Calculated properties

Within DFT (PBEsol), UPt4Sn (F-43m) is found to have a D_calc of 17.57 g/cm³, a mean distance to the closest neighbouring atom of 2.822 Å, a unit-cell parameter a of 7.547 Å and an average distance from Pt to its 6 nearest neighbors of 2.668 Å.
Within PET-MAD-S 1.6 (machine-learned potential), AgK2F5 (P4/mmm, no. 123) is found to have a V/N of 17.8 A^3/atom.
Within MACE-MPA-0 (machine-learned potential), K6OSe2 (P-3m1, no. 164) is found to have a ΔE_f of -1.07 eV/atom.
Within hybrid DFT (HSE06), antiperovskite Sr3SnO (Pm-3m) is found to have a computed bandgap energy of 0.22 eV.
θ-tantalum(III) nitride (P-6m2, no. 187) was studied in TPSS, where its computed bandgap energy equals 0.00 eV. In the lab, TaN (ε, hexagonal B35) shows a band gap of 0 eV (a metal, no gap).
Within PBEsol+DMFT, GaV2C (P6_3/mmc, no. 194) is found to have a largest long-lived d-shell local moment in the paramagnetic state of 0.137 μB, a largest unscreened (instantaneous) d-shell local moment of 1.795 μB and a quasiparticle mass enhancement of 1.215.
NbVFe (P4/mmm) (1 + 1 superlattice) was studied in DFT (r2SCAN) (remark: doubtful), where its bulk modulus K equals 159 GPa.
MgCa2H6 (P-3m1, no. 164) was studied in DFT (PBEsol), where its elastic tensor component C33 equals 110.9 GPa, its elastic tensor component C44 equals 49.39 GPa, its maximum zone-centre phonon frequency ω_max of the modelled cell equals 1365 cm⁻¹, its Poisson's ratio (Hill) equals 0.179, its longitudinal wave speed c_L in a polycrystal equals 7.499 km s⁻¹ and its v_t (polycrystal) equals 4.687 km s⁻¹.
CaCoAuSiGe (Imm2) (1 + 1 superlattice) was studied in HSEsol, where its DOS within ~0.4 eV of E_F equals 0.287 states/eV per atom, its spin polarization near E_F equals -9.01 % and its highest spin magnetic moment among all atomic sites equals 1.931 μB.
NiCrW (Imma, no. 74) was studied in DFT (PBEsol), where its ΔE_f equals 0.02 eV/atom.
L21 SnCo2Mn was studied in PET-OMat-S (machine-learned potential), where its ΔE_f equals -0.12 eV/atom. Experimentally, SnCo2Mn (Fm-3m) has a formation enthalpy of -62.41 kJ/mol (powder, 298 K, high-temperature direct synthesis calorimetry).
Within hybrid DFT (HSE06), CoLaSiP (P4/nmm, no. 129) is found to have a computed bandgap energy of 0.00 eV.
hafnium germanate (I4_1/amd, no. 141) was studied in HSE06+BSE, where its n(589 nm) with excitonic effects equals 2.052.
rhombohedral perovskite AlBiO3 was studied in DFT (PBEsol), where its computed bandgap energy equals 2.79 eV.
Within DFT (r2SCAN), MgCo2Zn3SnSi (P3m1) (2 + 2 superlattice) is found to have a D_calc of 6.784 g/cm³, a mean distance to the closest neighbouring atom of 2.480 Å, a unit-cell parameter a of 4.099 Å, a lattice parameter c of 16.32 Å, an average distance from Si to its 3 nearest neighbors of 2.368 Å and an average distance from Sn to its 3 nearest neighbors of 2.370 Å.
InAlPt (P4/mmm, no. 123) (2/2 superlattice) was studied in hybrid DFT (HSE06), where its ΔE_f equals -0.80 eV/atom.